Computed values

| Compound | Symmetry | System | Theory | Remark | Result | experiment |
|---|---|---|---|---|---|---|
| Cd5HgTe6 | P31m | - | SevenNet-l3i5 (machine-learned potential) | - | bulk modulus 36 GPa | - |
| SnCu2Te3 | #44 | biaxial ε∥ = +1%, (010) plane | DFT-PBEsol | - | cell volume per atom 28 Å³/atom | - |
| AlTiTa2N2 | #129 | - | DFT-HSE06 | - | theoretical band-gap energy 0.0 eV | - |
| Ga4Ti2Ca | #139 | - | DFT-r2SCAN | - | D_calc 5.550 g/cm3; average nearest-neighbour interatomic distance 2.733 angstrom; a 6.849 angstrom; lattice constant c 5.290 angstrom; average distance from the Ca site to its 4 nearest neighbors 2.911 angstrom | - |
| Al3CuNi2 | #164 | - | DFT-PBEsol | - | elastic modulus C33 322.0 GPa; elastic modulus C44 65.98 GPa; VRH Poisson's ratio 0.298; vL (polycrystal) 6.593 km s⁻¹; isotropic aggregate VS 3.536 km s⁻¹; Debye temperature (elastic) 512.9 K | - |
| tetragonal yttrium orthoniobate | #88 | +1.5% uniaxial deformation along [001] | DFT-PBEsol | - | strain energy per atom 1.549 meV atom⁻¹; uniaxial stress (tension positive) 2.694 GPa | - |
| BiTiO3 | R-3c | - | DFT-r2SCAN | - | lowest ω_opt(Γ) (< 0 if imaginary) 57.14 cm⁻¹ | - |
| 15R-SiC | R3m | +1.6% uniaxial strain along [11-20] | DFT-HSE06 | - | cell volume per atom 10 Å³/atom | unstrained SiC (P3m1): volume = 10.34 Å³/atom (diffraction) |
| BiInCd2O6 | #146 | - | DFT-HSE06 | - | lowest ω_opt(Γ) (< 0 if imaginary) 94.67 cm⁻¹ | - |
| Al7AgCa2 | #99 | - | DFT-PBEsol | - | elastic modulus C33 148.5 GPa; elastic modulus C44 47.67 GPa; VRH Poisson's ratio 0.239; vL (polycrystal) 6.284 km s⁻¹; isotropic aggregate VS 3.679 km s⁻¹; Debye temperature (elastic) 445.4 K | - |
| Ta3Mo5 | P4/mmm | - | DFT-HSE06 | - | formation energy per atom -0.2 eV/atom | - |
| SbN9 | #148 | under an applied pressure of 4 GPa | PET-OMat-S+D3(BJ) (machine-learned potential) | without LO-TO splitting | ω_max(Γ) 2275 cm⁻¹ | - |
| Ga2Cr5Hf | #115 | - | DFT-HSE06 | - | cell volume per atom 13 Å³/atom | - |
| AlGa3AsSb3 | #25 | biaxial ε∥ = +1.2%, (100) plane | SCAN0 | - | theoretical band-gap energy 1.3 eV | - |
| LiNa3Se2 | #115 | - | SevenNet-l3i5+D3(BJ) (machine-learned potential) | without LO-TO splitting | ω_max(Γ) 273 cm⁻¹ | - |
| ZnRb2GeSe4 | #121 | biaxial ε∥ = -3%, (100) plane | DD-RSH-CAM | - | theoretical band-gap energy 3.3 eV | - |
| 2H-gallium monophosphide | - | - | DFT-r2SCAN | - | a 3.842 angstrom; lattice constant c 6.337 angstrom; D_calc 4.128 g/cm3; average nearest-neighbour interatomic distance 2.358 angstrom; shortest bond length from Ga to its first coordination sphere 2.358 angstrom; longest Ga bond length in the first coordination shell 2.369 angstrom | GaP (P63mc): a = 3.839, c = 6.34 Å (nanostructure, powder X-ray diffraction); GaP (zincblende, F-43m): density = 4.13 g/cm³ (300 K) |
| Ga6InP7 | #119 | - | DFT-PBEsol | - | lowest ω_opt(Γ) (< 0 if imaginary) 53.51 cm⁻¹; ⟨ε∞⟩ 10.79; Tr(κL)/3 at 300 K 45.37 W m-1 K-1; 300 K lattice thermal conductivity (LTC) transverse to the c axis 54.35 W m-1 K-1; isotropic average of the lattice thermal conductivity tensor at 300 K in the absence of isotopic disorder 48.07 W m-1 K-1; zero-frequency electronic refractive index (directional average) 3.285 | - |
| MgGeZn3O5 | #44 | - | DFT-PBEsol | - | formation energy per atom -1.5 eV/atom | - |
| FeSi-type manganese silicide | - | biaxial ε∥ = +2.25%, (001) plane | DFT-HSE06 | - | theoretical band-gap energy 0.0 eV | unstrained MnSi (P213): band gap = 0 eV (a metal, no gap) |
| IrPTe | P213 | - | DFT-HSE06 | - | a 6.027 angstrom; D_calc 10.64 g/cm3; average nearest-neighbour interatomic distance 2.437 angstrom; mean Te–neighbor distance (4 nearest neighbors) 2.589 angstrom | - |
| Ca2SiGeO6 | Pmc21 | - | MS0 | - | theoretical Eg^dir 4.702 eV | - |
| α-Ga2O3 | R-3c | - | DFT-PBEsol | - | lowest ω_opt(Γ) (< 0 if imaginary) 152.3 cm⁻¹; Tr(κL)/3 at 300 K 14.56 W m-1 K-1; 300 K lattice thermal conductivity (LTC) transverse to the c axis 13.77 W m-1 K-1; c-axis lattice thermal conductivity at 300 K 16.15 W m-1 K-1; isotropic average of the lattice thermal conductivity tensor at 300 K in the absence of isotopic disorder 14.68 W m-1 K-1 | Ga2O3 (β, C2/m): thermal conductivity = 21 W/(m K), thermal conductivity = 0.2 W/(cm K), or 20 W/(m K) |
| Ga2ZrMg | #123 | - | DFT-HSE06 | - | DOS near EF (about ±0.2 eV) 0.258 states/eV per atom; Fermi-surface average of vF 8.101 10⁵ m/s | - |